DFT results

Calculations on a film, in (101) orientation, of Zr-Fe-Au compound Zr3Fe2Au (approximately 9 Å thick, indexed in the ordered unit cell, with Co on the outermost Fe sites) with r2SCAN (remark: doubtful) yield a work function φ of 3.9 eV.
Calculations on Ag substituting for Zn (AgZn) in Sc-Cu-Zn compound Sc2Cu2Zn (space group P4/mbm, tetragonal) (1 out of 6) with PBEsol yield a substitution energy E_sub of 0.0 eV.
With r2SCAN, we obtain for the Rh-Pt compound Rh4Pt5 (space group I4/mmm, tetragonal) a K0 of 277 GPa.
Calculations on a neutral Ir vacancy (next to 12 Ir) in WIr7 (space group Fm-3m) (32-atom cell, Ir-rich) with PBEsol (remark: doubtful) yield an E_f of 2.1 eV.
Calculations on a neutral Al-on-Au antisite defect (AlAu) (5-fold site) in La-Ir-Au-Al compound La2IrAu3Al4 (space group P-4m2, tetragonal) (30-site supercell) with PBEsol yield a mean density of states in a window of roughly ±0.4 eV centred on EF of 0.561 states/eV per atom.
Calculations on a neutral Ge vacancy (site 3 of 3) in FeGe3 (space group P-1) (32-atom cell, Fe-rich) with WC (remark: doubtful: it includes the strain energy of another functional's geometry) yield an E_f of 1.6 eV.
With mBEEF, we obtain for the (110) Zn2PAt surface (space group I-42d, tetragonal) (6.3 Å thick) a valence band maximum below the vacuum level of 6.4 eV.
With PBEsol, we obtain for the yttrium nickel germanide YNi2Ge (space group P63/mmc, hexagonal) a ΔHf of -0.6 eV per atom.
Calculations on Ni substituting for Pd in Hf4IrPd (space group P4/mcc) (1 in 4) with PBEsol yield a mean density of states in a window of roughly ±0.4 eV centred on EF of 1.111 states/eV per atom.
Calculations on neutral H at an interstitial site (H_i) in Mg-Rh-In compound Mg2RhIn3 (space group Pmma, orthorhombic) (24-atom supercell, referenced to the pure elements) with vdW-DF3-opt2 (remark: doubtful: it includes the strain energy of another functional's geometry) yield an E_f of 1.0 eV.
With PBEsol, we obtain for MgCr5TeSe7 (space group R3m, rhombohedral) a V/N of 21 Å^3/atom.
With r2SCAN, we obtain for Ca substituting for Li (CaLi) in lithium tungsten fluoride LiWF6 (space group Fm-3m, cubic) (1 out of 4) an average of the 6 shortest interatomic distances from the doping site of 2.224 Å.
Calculations on a neutral Ru vacancy (VRu) in Cr-Ru compound Cr2Ru (space group Fd-3m, cubic) (24-atom host supercell, Cr-rich regime) with r2SCAN yield an E_f of 4.5 eV.
With PET-OMat-S (machine-learned potential), we obtain for the (11-20) surface of In5NP2Sb2 (space group R3m) (4.2 Å film) a surface energy per unit area of 0.2 J/m^2.
Calculations on a neutral N vacancy (VN) in Ti3HfCN3 (space group Pm-3m, cubic) (32-site supercell) with PBEsol yield a mean density of states in a window of roughly ±0.4 eV centred on EF of 0.360 states/eV per atom.
Calculations on the (11-20) face of tantalum ruthenium nickel silicide Ta2RuNiSi2 (space group R3m, rhombohedral) (8.1 Å thick) with r2SCAN yield a valence band maximum below the vacuum level of 4.4 eV.
With r²SCAN+SOC, we obtain for the (0001) face of Mo-Ir compound MoIr3 (space group P63/mmc, hexagonal) (4.4 Å thick) a surface energy per unit area of 2.6 J/m^2.
With PBEsol+DMFT, we obtain for Mn2IrCo2NiGa2 (space group P-4m2) a maximum long-time d-shell magnetic moment in the paramagnetic phase of 3.505 μ_B and a max. instantaneous d moment of 3.676 μ_B.
Calculations on the Ta-Mn-Fe-Sn compound TaMnFeSn (space group F-43m, cubic) with PBEsol+DMFT yield a maximum long-time d-shell magnetic moment in the paramagnetic phase of 0.163 μ_B and a max. instantaneous d moment of 1.817 μ_B.
With r²SCAN+D3(BJ), we obtain for a neutral Al interstitial (Al_i) in Ga2Al3BAs6 (space group Cm, monoclinic) (72-atom supercell, referenced to the pure elements) (remark: doubtful: it includes the strain energy of another functional's geometry) an E_f of 1.6 eV.
Calculations on S substituting for Se (next to 2 Cd and 2 Zn) in Cd2Hg2ZnSe5 (space group I-4m2) (10% S) with HSE06 yield a length of lattice vector a of 4.261 Å, a c of 30.37 Å, an average of the 4 shortest interatomic distances from the doping site of 2.488 Å and a volumetric strain based on volume per atom of -1.366 %.
With LDA, we obtain for RhCo (space group P-3m1) a mean density of states in a window of roughly ±0.2 eV centred on EF of 1.368 states/eV per atom, a degree of spin polarisation around EF of -18.20 % and a largest atomic spin magnetic moment of 1.613 μ_B.
Calculations on a neutral Sn-on-In antisite defect (SnIn) in Ag-In-Sn compound Ag5InSn (space group C2/c, monoclinic) (28-atom supercell, referenced to the pure elements) with HSE06 (remark: doubtful: it includes the strain energy of another functional's geometry) yield an E_f of 0.3 eV.
With r2SCAN, we obtain for Li substituting for Fe (8-fold site) in Fe5Si3 (space group P63/mcm) (5% Li) a mean density of states in a window of roughly ±0.4 eV centred on EF of 0.648 states/eV per atom, a degree of spin polarisation around EF of -54.40 %, a net μ_spin per cell of 32.52 μ_B and a largest atomic spin magnetic moment of 2.142 μ_B.
Calculations on the lanthanum cobalt manganese oxide La2CoMnO6 (space group R-3, rhombohedral) with HSE06 yield a magnetic moment per atom of 0.6 μB per atom. In the lab, La2CoMnO6 (P21/c) shows a saturation moment per atom of 0.568 μB (powder, 5 K, vibrating-sample magnetometry at 5 T).
With r²SCAN+rVV10+SOC, we obtain for Na substituting for Ca in Ba3Sr3Ca (space group P63/m) (25% Na) a mean density of states in a window of roughly ±0.4 eV centred on EF of 1.439 states/eV per atom.
Calculations on the hafnium cobalt silicide HfCoSi (space group Pnma, orthorhombic) with vdW-DF2 yield a mean density of states in a window of roughly ±0.4 eV centred on EF of 0.745 states/eV per atom.
With r2SCAN, we obtain for the (110) face of Ta-Mo-Ni compound Ta5Mo4Ni (space group P4/mmm, tetragonal) (4.5 Å thick) a surface energy per unit area of 2.8 J/m^2.
Calculations on the Sc-Rh-Au-Cu compound Sc4Rh2AuCu (space group R-3m, rhombohedral) with PET-MAD-S 1.6 (machine-learned potential) yield a lowest q = 0 optical phonon frequency ν_opt (minus sign if imaginary) of 68.85 cm⁻¹.
With HSE06, we obtain for ordered Cs0.25Rb0.75MgP (space group I4mm, tetragonal) a me* of 0.20 m_0.
Calculations on Na2HOBr (space group P21/m, monoclinic) with PBEsol (remark: without LO-TO splitting) yield an ω_max(Γ) of 3609 cm⁻¹.
With HSE06, we obtain for Ta2WSn (space group Ama2) (remark: doubtful: it includes the strain energy of another functional's geometry) a ΔHf of 0.0 eV per atom.